## Sc₂S₂Se [Immm, No. 71]
PET-MAD-S 1.6 (machine-learned potential) results
shear modulus (Hill average): 38.52 GPa
Young's modulus (Hill average): 94.07 GPa
Poisson's ratio (Hill average): 0.221
longitudinal speed of sound in a polycrystal: 5.641 km/s
transverse speed of sound in a polycrystal: 3.376 km/s
elastic Debye temperature: 391.6 K

## RbScS₂ (rubidium scandium sulfide) [P6₃/mmc, No. 194]
SOGGA results
lowest optical phonon at the zone centre (negative if imaginary): 59.63 cm⁻¹

## SiO2 [C2221], at 4 GPa
PBEsol results
calculated band gap: 5.75 eV
measured: SiO2 (phase not stated) at ambient pressure: band gap 9.0 eV (300 K)

## LiHfIrGe [F-43m], +4.5% shear strain between [001] and [110]
r2SCAN results
static permittivity: 26.0

## hexagonal CoMnGe [P6₃/mmc, No. 194]
r²SCAN+SOC results
net moment: 1.44 μB/atom
measured: saturation moment per atom 0.9267 μB (hexagonal Ni2In-type, literature measurement)

## AuAlO₂ (gold aluminum oxide) [Pna2₁, No. 33]
r2SCAN results
calculated smallest direct gap: 2.246 eV

## Zr-W compound Zr₂W [C2/m, No. 12], lattice parameters set to Ti₂W values
r2SCAN results
lowest optical phonon at the zone centre (negative if imaginary): 89.37 cm⁻¹

## Bi2O3 [R-3c]
PBEsol results
lowest optical phonon at the zone centre (negative if imaginary): 80.11 cm⁻¹

## wolframite-type magnesium wolframate [P2/c, No. 13], (001) in-plane biaxial strain of +0.8%
HSE06+BSE results
binding energy of the lowest direct exciton: 1.026 eV
energy of the lowest bright exciton: 4.022 eV
refractive index at 589 nm with excitons: 2.201
measured: unstrained MgWO4 (P2/c): refractive index 2.2027 (at 633 nm, greatest principal value, prism coupler)

## chalcopyrite CuBS₂, (100) in-plane biaxial strain of +2.25%
r²SCAN+D3(BJ)-ATM results
volume: 14.2 Å³/atom

## 1T-SnSSe, +1% strain applied along the [112̄0] axis
LDA results
energy relative to the unstrained cell: 0.672 meV/atom
uniaxial stress, positive in tension: 1.004 GPa

## Hf₂N₂O [I4/mmm, No. 139]
SevenNet-l3i5 (machine-learned potential) results
energy of formation: -2.27 eV/atom

## SnCdLi₂Se₂Te₂ [C2, No. 5]
PBEsol results
energy of formation: -0.63 eV/atom

## Pt-Au-Zn compound Pt₂AuZn₃ [P4/mmm, No. 123], under 4.5 GPa
r²SCAN+D3(BJ)-ATM results
volume: 14.2 Å³/atom

## HgHfI₆ (mercury hafnium iodide) [R3̄, No. 148]
SevenNet-0+D3(BJ) (machine-learned potential) results
energy of formation: -0.98 eV/atom

## CdPb₅Se₆ (cadmium lead selenide) [C2/m, No. 12]
r2SCAN results
bulk modulus: 51 GPa

## AuAgK₂Cs₂Sb₂ [P1̄, No. 2]
PBEsol results
remark: doubtful
mean electronic relative permittivity: 7.603
long-wavelength refractive index (mean over directions): 2.757

## SnGeBi₂Se₅ [R3m, No. 160]
r²SCAN+rVV10 results
lowest optical phonon at the zone centre (negative if imaginary): 23.38 cm⁻¹

## Y2ScInN4 [Cmmm]
vdW-DF results
mean electron mass: 0.23 m_e

## AlGaB₂Sb₄ [Pmm2, No. 25], +3% biaxial (001) strain at constant perpendicular cell length
PBEsol results
lowest optical phonon at the zone centre (negative if imaginary): 65.66 cm⁻¹

## WNbSSe₃ [P3m1, No. 156], under 8 GPa
r²SCAN+rVV10 results
density of states within about 0.2 eV of the Fermi level: 0.438 states/eV per atom

## TiRu4Al3 [I4/mmm]
HSE06 results
density of states within about 0.2 eV of the Fermi level: 0.564 states/eV per atom
shear modulus (Hill average): 119.2 GPa
Young's modulus (Hill average): 304.9 GPa
elastic constant C11: 404.0 GPa
elastic constant C12: 139.0 GPa
elastic constant C13: 143.4 GPa

## Mo-Co compound MoCo [P4/mmm, No. 123], lattice parameters set to MoIr values
LDA (VWN) results
density of states within about 0.2 eV of the Fermi level: 0.872 states/eV per atom
mean Fermi velocity: 4.184 10⁵ m/s
largest spin moment on one atom: 0.000 μB

## MgCa₂NSb [P4/mmm, No. 123]
LDA results
remark: without LO-TO splitting
top optical phonon: 473 cm-1

## MgZnTe₂ (magnesium zinc telluride) [P4̄m2, No. 115], (001) in-plane biaxial strain of -1.5%
r2SCAN results
calculated band gap: 2.26 eV

## Hf-Ti-Zn-Al compound HfTiZn₄Al₂ [P6̄m2, No. 187]
PET-OMat-S (machine-learned potential) results
elastic constant C44: 37.39 GPa
Poisson's ratio (Hill average): 0.406
longitudinal speed of sound in a polycrystal: 4.166 km/s
transverse speed of sound in a polycrystal: 1.659 km/s
elastic Debye temperature: 220.0 K

## Pd-Ni-Au-In compound PdNiAuIn [Pmmm, No. 47], (001) in-plane biaxial strain of -3%
HSE06 results
remark: doubtful
mean Fermi velocity: 6.923 10⁵ m/s

## NbAl [P63/mmc]
SCAN results
density of states within about 0.2 eV of the Fermi level: 0.567 states/eV per atom
mean Fermi velocity: 5.303 10⁵ m/s

## La-Y-Sn compound LaYSn₂ [P4/mmm, No. 123]
HSE06 results
calculated band gap: 0.00 eV

## Pb₄CdTe₅ (lead cadmium telluride) [Immm, No. 71]
HSE06 results
volume: 33.3 Å³/atom

## V5Zn [Cmmm]
PET-OMAD-S (machine-learned potential) results
volume: 13.0 Å³/atom

## MgTe (magnesium telluride) [P3̄m1, No. 164]
r²SCAN+D3(BJ) results
remark: without LO-TO splitting
top optical phonon: 261 cm-1